hybrid DFT (HSE06) gives In2Al4As5Bi (space group P3m1, no. 156) a calculated E_gap of 0.49 eV. rMS-RPBEl predicts that Ti6NbAl5 (space group Cmmm, no. 65) (biaxial ε∥ = +2.4%, (010) plane) has an average DOS within approximately ±0.4 eV of the Fermi level of 0.842 states/eV per atom. Experimentally, C4H6I2N2Zn (Cmcm) has a = 8.705, b = 11.391, c = 10.512 Å (220 K, diffraction, on the paper's own axes). HSE06+D3 gives C4H6I2N2Zn (space group Cmcm, no. 63) a cell parameter a of 8.761 Å, a b of 11.26 Å, a c-axis lattice parameter of 10.75 Å, a density ρ of 2.514 g/cm^3, an average distance from each atom to its closest neighbor of 1.363 Å and a shortest N–X distance (X in the first shell) of 1.148 Å. optPBE-vdW gives Hg2ZnSTe2 (space group I-4m2) a calculated E_gap of 0.00 eV. DFT (r2SCAN) gives CdPb2ZnO4 (space group Imm2, no. 44) (at a pressure of 2.5 GPa) (remark: doubtful) an electron band mass of 0.26 m_0. MACE-MPA-0 (machine-learned potential) predicts that Hf2Zr2Al3 (space group P6/mmm, no. 191) has an atomic volume of 19.4 Å3/atom. HSE12 predicts that Ca5MgTe5S (space group Cm, no. 8) has a calculated direct band gap of 3.164 eV. DFT (LDA) gives Cd2SnSTeSe (space group Cmcm, no. 63) a calculated E_gap of 0.00 eV. hybrid DFT (HSE06) gives La2RhPt3Sn4 (space group P-4m2, no. 115) a calculated E_gap of 0.00 eV. r2SCAN+SOC predicts that Ti4AuIn3 (space group P4/mmm, no. 123) has an average DOS within approximately ±0.2 eV of the Fermi level of 0.804 states/eV per atom. hybrid DFT (HSE06) gives Ca2YS3 (space group P-3m1, no. 164) a ΔEf of -2.27 eV/atom. DFT (r2SCAN) predicts that Mn3Co2PtNi2 (space group Fmm2) (remark: doubtful: it relaxed to a cell whose proportions differ from the given one's by over 8%) has an average DOS within approximately ±0.4 eV of the Fermi level of 0.633 states/eV per atom and a highest spin moment of any atom of 3.814 μ_B. DFT (r2SCAN) predicts that RbCrSe2 (space group R-3m) (spins up-up-down-down) has a highest spin moment of any atom of 2.884 μ_B and a total energy with respect to the solution started from parallel spins of 53.13 meV per Cr atom. MACE-MPA-0 (machine-learned potential) predicts that Na3VSe4 (space group Immm, no. 71) has an atomic volume of 39.7 Å3/atom. LAK gives Sc6WO12 (space group R-3, no. 148) (at a pressure of 1.5 GPa) a calculated direct band gap of 3.733 eV. PET-OMat-S (machine-learned potential) predicts that Ti5Ru3 (space group P4/mmm) has a lowest zone-center optical phonon frequency (negative if imaginary) of 81.70 cm⁻¹.